DFT results

Crystal  Symmetry  Case  Functional  Result  experiment
Mn5Fe3Si16  Cm  -  r2SCAN+DMFT at 600 K with a fixed double counting  T_vis of a 10 nm metal film from DMFT 23 %; PM-phase bandgap E_g in the DMFT calculation of optical spectra 0.0 eV; optical spectral weight ratio SW_DMFT/SW_band (0.5 eV cutoff) 62 %; absorption coefficient at a wavelength of 5000 nm from dynamical mean-field theory 13.6 per μm; reflectivity at 5000 nm (DMFT) 69 %; flat-surface solar absorptivity calculated by DMFT 54 %  -
La4PdTe4  P-43m  spin-unpolarized  DFT (r2SCAN)  modulus of rigidity (G) 20.6 GPa; Young's modulus 55.1 GPa  -
ilmenite-type ZnSiO3  R-3  -  G₀W₀@r2SCAN, with spin-orbit coupling where it matters, averaged at 300 K, over all directions  avg. m_h* at the G0W0 level 2.00 m0  -
ScRhSe  F-43m  -  DFT (r2SCAN)  compression modulus 125 GPa  -
NiCrTiS4  Imma  -  time-dependent r2SCAN  position of the main maximum of −Im(1/ε) in TD-DFT 22.1 eV  -
Cu6AgZn6  I4/mmm  -  DFT (r2SCAN)  compression modulus 131 GPa  -
hafnium(IV) sulfide  P63/mmc  -  HSE06+D3  calculated direct band gap 1.62 eV; calculated energy gap including spin-orbit interaction 0.56 eV; crystal density 6.34 g/cc; decomposition energy (negative if stable) 238 meV/atom  HfS2 (1T, CdI2-type, P-3m1): band gap 1.99 eV (300 K, optical absorption); HfS2 (P-3m1): density 6.18 g/cm³ (pycnometry)
Ga2GeSe  P-4m2  -  G₀W₀@r2SCAN, with spin-orbit coupling where it matters, averaged at 300 K, over all directions  average electron effective mass (G0W0) 0.11 m0  -